DFT results

r2SCAN predicts that tetragonal ordered In0.4Ga0.2Al0.4P (I-4m2, tetragonal) has a mh* (harmonic average over directions) of 0.278 m_e.
r2SCAN gives rhombohedral ordered Mg0.4Cd0.6Se0.2Te0.8 (R3m, rhombohedral) (biaxial ε∥ = +2.4%, (10-10) plane) a softest optical mode frequency at q = 0 (negative if unstable) of 22.42 1/cm.
PET-OMAD-S (machine-learned potential) predicts that Hf2Mo3VC6 (P3m1) (remark: without LO-TO splitting) has an ω_max(Γ) of 694 1/cm.
PBEsol gives tetragonal Ti2VCu (P42/mmc, tetragonal) (remark: without LO-TO splitting) an ω_max(Γ) of 345 1/cm.
r2SCAN predicts that rhombohedral BeHg4S3Te2 (R3m, rhombohedral) has a heat of formation of -0.2 eV atom⁻¹.
r2SCAN gives tetragonal Al3P2Sb (I-4m2, tetragonal) (uniaxial [001] strain of +1%) an E_strained − E_unstrained of 0.572 meV/atom and a uniaxial tensile stress (negative in compression) of 0.801 GPa.
MGGAC predicts that monoclinic AlNO4 (P21, monoclinic) has a mh* (harmonic average over directions) of 3.696 m_e.
LDA gives CsCl-type CoSi (under uniaxial strain of +1% in the [001] direction, other dimensions fixed) a softest optical mode frequency at q = 0 (negative if unstable) of 273.1 1/cm.
PBEsol predicts that tetragonal BaMnP (P4/nmm, tetragonal) has a cell length a of 3.770 Å, a unit cell dimension c of 10.18 Å, a calculated density of 5.125 g/cm3 and a mean nearest-neighbour (NN) spacing of 2.566 Å.
r2SCAN predicts that tetragonal BaPt2Ga2 (I4/mmm, tetragonal) has a calculated density of 10.34 g/cm3, a mean nearest-neighbour (NN) spacing of 2.734 Å, a cell length a of 4.417 Å, a unit cell dimension c of 10.98 Å and an average distance from the Pt site to its 5 nearest neighbors of 2.628 Å.
HSE06 predicts that inverse Heusler Fe2CoGe has a DOS near EF (about ±0.2 eV) of 0.588 states/eV per atom, a spin polarization around the Fermi energy of -60.96 % and a largest on-site spin moment of 3.085 Bohr magnetons.
Experimentally, unstrained SiC (P3m1) has a volume of 10.34 Å³/atom (diffraction). PBEsol predicts that 33R-SiC (R3m) (-1% biaxial strain in the (11-20) plane) has a mean atomic volume of 10 Å^3/atom.
PBEsol predicts that cubic SrYAl4 (F-43m, cubic) (biaxial ε∥ = -1%, (110) plane) has a calculated band-gap energy of 0.0 eV.
HSE06 gives tetragonal VMnGa (I4mm, tetragonal) (remark: without LO-TO splitting) an ω_max(Γ) of 401 1/cm.
r2SCAN predicts that monoclinic ordered CuAlSe0.5S0.5Te (C2, monoclinic) (under uniaxial strain of +3% in the [010] direction, other dimensions fixed) has a softest optical mode frequency at q = 0 (negative if unstable) of 59.14 1/cm.
r2SCAN predicts that hexagonal HfSe (P-6m2, hexagonal) has a softest optical mode frequency at q = 0 (negative if unstable) of 209.2 1/cm.